GGA-PBEsol run on bcc metallic lead finished: mean atomic volume = 30 Å³/atom; vs experiment: Pb (Fm-3m): volume 30.33 Å³/atom (diffraction)
PBEsol+DMFT run on NiS (nickel monosulfide) (Fm-3m) finished: max. long-lived d moment (PM state) = 0.195 μB, maximum equal-time d-shell moment = 1.087 μB, m*/m_band = 1.536
HSE06 run on Sr-Ti-Ir compound SrTi2Ir3 (P4/mmm), on the lattice of LaTi2Ir3 (remark: without LO-TO splitting) finished: top zone-centre optical mode = 358 cm-1
vdW-DF2 run on potassium beryllium phosphide (KBeP) (P-6m2) finished: second-order elastic constant C13 = 8.08 GPa, second-order elastic constant C33 = 76.51 GPa, second-order elastic constant C44 = 19.21 GPa, νH = 0.199, isotropic aggregate VP = 6.644 km/s, polycrystalline shear wave velocity = 4.073 km/s
HSE06 run on Zr2SSeTe2 (Imm2) finished: E_form = -1.1 eV atom⁻¹
r²SCAN run on LaCu3 (R-3m) finished: ρab (phonon-limited, 300 K) = 24.80 μΩ-cm, phonon-induced electrical resistivity in the c direction at room temperature = 67.34 μΩ-cm, λe-ph = 0.559, electron mean free path at room temperature = 4.181 nm
GGA-PBEsol run on sodium gallium arsenide (NaGaAs) (C2/m), -3% biaxial strain in the (001) plane, other dimensions held finished: ΔE vs. the undeformed cell = 13.23 meV/atom, average in-plane stress (tensile positive) = -3.302 GPa
AM05 run on Ni-Cu-Sn compound NiCuSn4 (P4/mmm), +2.4% shear strain between [110] and [001] finished: D(E) averaged from about 0.2 eV below to about 0.2 eV above EF = 0.365 states/eV per atom, ΔE vs. the undeformed cell = 1.029 meV/atom, shear stress component = 0.631 GPa
SevenNet-0 (machine-learned potential) run on sodium lithium palladium fluoride (NaLiPdF6) (P312) finished: second-order elastic constant C44 = 15.40 GPa, νH = 0.298, isotropic aggregate VP = 3.857 km/s, polycrystalline shear wave velocity = 2.067 km/s, elastic Debye temperature θD = 290.9 K
mBEEF run on CaMgSbI (R-3m) finished: calculated smallest direct gap = 2.582 eV
SCAN+rVV10 run on TaIrGe (F-43m), -1% biaxial strain in the (110) plane finished: mean atomic volume = 17 Å³/atom
r²SCAN run on La-Ta-Nb-Ir compound La2TaNb3Ir4 (C222) (remark: without LO-TO splitting) finished: top zone-centre optical mode = 273 cm-1
GGA-PBEsol run on lanthanum thallium selenide (LaTlSe2) (R-3m) finished: softest optical mode frequency at q = 0 (negative if unstable) = 43.99 cm-1
r²SCAN run on Mg2AgAlSe4 (I-42m) finished: E_form = -1.1 eV atom⁻¹
r2SCAN+SOC run on MnAl (manganese aluminum) (Pm-3m), -0.8% biaxial strain in the (110) plane finished: D(E) averaged from about 0.2 eV below to about 0.2 eV above EF = 0.526 states/eV per atom, highest spin magnetic moment among all atomic sites = 3.331 μB, magnitude of the largest atomic orbital magnetic moment = 0.012 μB; vs experiment: unstrained MnAl (τ, P4/mmm): ordered moment 1.94 μB (for Mn)
GGA-PBEsol run on B19 TiPt (Pmma), +1.5% uniaxial strain along [001] finished: calculated energy band gap = 0.0 eV